First-principles data

We ran HSE06@PBE on InAl₃PAs₃ [Pm, No. 6] and found that its theoretical smallest direct gap is 1.951 eV.
We ran GLLB-SC on MgCdF4 [Cmmm] (+3% biaxial strain in the (010) plane, other dimensions held) and found that its theoretical smallest direct gap is 7.802 eV.
Experimentally, Bi2Se3 (R-3m) has a band gap of 0.27 eV (tetradymite, 298 K). When rhombohedral Bi₂Se₃ [R3̄m, No. 166] is calculated with HSE06, the theoretical band gap is 0.56 eV.
Measurements on WSi2 (hexagonal, P6222) find a band gap of 0.4 eV (film, resistivity vs temperature). When C11b WSi₂ (under biaxial strain of -1.5% in the (100) plane) is calculated with LDA+SOC, the theoretical band gap is 0.00 eV.
When matlockite-type BaFCl [P4/nmm] (at 1.5 GPa) is calculated with r2SCAN, the hole conductivity effective mass (directional harmonic mean) is 1.511 m₀.
In experiments on NiPtF6 (R-3), the volume is 12.00 Å³/atom (diffraction). We ran PET-OMat-S (machine-learned potential) on NiPtF₆ [R3̄, No. 148] and found that its mean atomic volume is 12.8 Å³/atom.
When Ga₁₂P₆As₃BiSb₂ [P1, No. 1] is calculated with PET-OMat-S+D3(BJ) (machine-learned potential), the incompressibility is 65 GPa.
We ran MACE-MPA-0 (machine-learned potential) on AuAg₉In₂ [P4/mmm, No. 123] and found that its incompressibility is 77 GPa.